| compound | space group | system | measured | functional | remark | calculated band gap [eV] |
|---|---|---|---|---|---|---|
| yttrium aluminum garnet (YAG) | - | with r2SCAN cell and atomic positions | optical gap 6.2 eV (garnet, approximate, ultraviolet absorption) | mTASK | - | 6.75 |
| chrysoberyl (beryllium aluminate) | - | with r2SCAN cell and atomic positions | band gap 9.0 eV (approximate value) | QSGW | - | 11.34 |
| monoclinic arsenic telluride | - | - | band gap 1.0 eV (298 K) | HSEsol | - | 0.73 |
| monoclinic KS₈Sb₅ | Pc | - | optical gap 1.82 eV (crystalline) | revPBE | it relaxed far from the starting structure | 1.95 |
| chalcopyrite copper aluminum ditelluride | - | - | band gap 2.06 eV (chalcopyrite, 300 K) | PBEsol | - | 1.13 |
| LiSrAl3N4 | P-1 | on the r2SCAN structure | optical gap 4.7 eV | r2SCANh | - | 4.13 |
| tetragonal BaCuFTe | P4/nmm | - | band gap 2.3 eV (298 K, bulk sample) | PBE+D3 | - | 0.93 |
| triclinic K₂Mn(SO₄)₂·2H₂O | P-1 | lattice parameters and atomic positions from r2SCAN+U | - | B3LYP | - | 5.96 |
| ScAlO3 perovskite | Pnma | - | - | HSE06 | - | 6.60 |
| monoclinic boron sulfide | - | - | B2S3 (phase not stated): band gap 3.7 eV | PBEsol | - | 2.06 |
| orthorhombic PdS2 | Pbca | on the r2SCAN structure | band gap 0.7 eV | LC-ωPBE | - | 6.05 |
| monoclinic GeIn₂Na₂Se₆ | Cc | - | band gap 2.47 eV (powder, UV-vis-NIR diffuse reflectance) | r2SCAN0 | - | 3.44 |